cubic NaBr (sodium bromide) in Pm-3m, cubic, same cell size and shape as NaCl by DFT-PBEsol => calculated bandgap energy 3.24 eV; vs measured: unstrained NaBr (Fm-3m): optical gap = 6.7 eV (lowest absorption peak)
orthorhombic W$_{2}$MoO$_{9}$ (tungsten molybdenum oxide) in Cmmm, orthorhombic by HSE06@PBE => calculated bandgap energy 1.86 eV
trigonal WMoN$_{2}$ (tungsten molybdenum nitride) in P-3m1, trigonal, same cell size and shape as TaMoN$_{2}$ by LAK => calculated bandgap energy 0.00 eV
hexagonal NbC (niobium carbide) in P-6m2, hexagonal, same cell size and shape as NbN by DFT-r2SCAN => calculated bandgap energy 0.00 eV; vs measured: unstrained NbC (NaCl type, Fm-3m): band gap = 0 eV (a metal, no gap)
rhombohedral SiGe in R-3m, rhombohedral by GFN1-xTB (tight binding) (remark: doubtful: the gap is so narrow that the bands may be crossed or inverted) => calculated bandgap energy 0.11 eV; vs measured: Si0.5Ge0.5 (alloy, amorphous): optical gap = 1.45 eV (film, hydrogenated a-Si,Ge:H, about 50 at.% Ge, glow discharge, Tauc plot)
rhombohedral KLiNb$_{2}$O$_{6}$ (potassium lithium niobium oxide) in R32, rhombohedral by TPSS => calculated bandgap energy 1.98 eV
monoclinic CSi$_{2}$N$_{4}$ in P2$_{1}$/m, monoclinic, +2% uniaxial deformation along [010], cell otherwise fixed by DFT-r2SCAN => calculated bandgap energy 2.05 eV
orthorhombic Sc$_{2}$YGaN$_{4}$ (scandium yttrium gallium nitride) in Pmmm, orthorhombic by GW (G0W0@PBE) => calculated bandgap energy 1.30 eV
WSeTe, two-dimensional crystal by HSEsol => calculated bandgap energy 1.73 eV
m-HfO$_{2}$ by mBJ => calculated bandgap energy 5.68 eV; vs measured: band gap = 5.8 eV (monoclinic)
orthorhombic intermetallic MnFe$_{4}$Co$_{2}$ in Fmm2, orthorhombic, (001) in-plane biaxial strain of +1.6%, no out-of-plane cell relaxation by DFT-PBE => calculated bandgap energy 0.00 eV
rhombohedral MgScGaO$_{4}$ (magnesium scandium gallium oxide) in R3m, rhombohedral, -0.8% isotropic strain within the (0001) plane by DFT-PBEsol => calculated bandgap energy 3.27 eV